{"compound": "Cs2 S2 Zn1", "space_group": "Ibam, No. 72", "system": "under biaxial strain of +4.5% in the (001) plane, other dimensions fixed", "method": "HSE06@PBE", "calculated band gap [eV]": 3.69}
{"compound": "CdCl2-type anhydrous magnesium chloride", "system": "under biaxial strain of +3% in the (0001) plane, other dimensions fixed", "method": "PBE+D3(BJ)", "calculated band gap [eV]": 5.21, "measured": "unstrained MgCl2 (R-3m): band gap 9.2 eV"}
{"compound": "D022 TaNi3", "space_group": "I4/mmm, No. 139", "system": "6 GPa", "method": "GGA-PBEsol", "calculated band gap [eV]": 0.00}
{"compound": "Al2 N1 P1", "space_group": "P-6m2, No. 187", "method": "LDA", "calculated band gap [eV]": 0.37}
{"compound": "fluorite TiO2", "space_group": "Fm-3m", "system": "at 7.5 GPa", "method": "HSE", "calculated band gap [eV]": 2.57, "measured": "TiO2 (phase not stated) at ambient pressure: band gap 3.0 eV (bulk)"}
{"compound": "O5 W1 Zr1", "space_group": "I4mm, No. 107", "method": "PBE0", "calculated band gap [eV]": 3.51}
{"compound": "C15 NbCo2", "space_group": "Fd-3m, No. 227", "method": "GGA-PBE", "calculated band gap [eV]": 0.00, "measured": "band gap 0 eV (MgCu2 type, a metal, no gap)"}
{"compound": "Al1 Ga1 In2 O6", "space_group": "Cm, No. 8", "system": "under biaxial strain of +1% in the (100) plane, other dimensions fixed", "method": "PBE+D3(BJ)", "calculated band gap [eV]": 1.46}
{"compound": "ordered SnS0.25Se0.75", "space_group": "Pm, No. 6", "method": "GLLB-SC", "calculated band gap [eV]": 1.15, "measured": "SnS0.25Se0.75 (alloy, Pnma): band gap 0.94 eV (300 K)"}
{"compound": "NaSb", "space_group": "F-43m", "method": "AM05", "calculated band gap [eV]": 0.00, "measured": "NaSb (P21/c): band gap 0.82 eV"}
{"compound": "lithium metathioborate", "space_group": "P3m1, No. 156", "method": "HSE06@PBE", "remark": "doubtful: the k-points may have missed a band edge, or a crossing of bands", "calculated band gap [eV]": 1.71}
{"compound": "P8 Sn3 Ti3", "space_group": "P-6, No. 174", "system": "1 GPa", "method": "GGA-PBEsol", "calculated band gap [eV]": 0.00}
{"compound": "Al5 As6 In1", "space_group": "Pmm2, No. 25", "method": "GGA-PBEsol", "calculated band gap [eV]": 1.17}
{"compound": "Sn2SSe3", "system": "sheet", "method": "GGA-PBEsol", "calculated band gap [eV]": 0.76}
{"compound": "antifluorite dimagnesium stannide", "method": "PBE0", "calculated band gap [eV]": 0.78, "measured": "band gap 0.21 eV (antifluorite, 298 K)"}
{"compound": "Ba1 O6 Sc2 Ti1", "space_group": "R32, No. 155", "method": "r²SCAN", "calculated band gap [eV]": 2.36}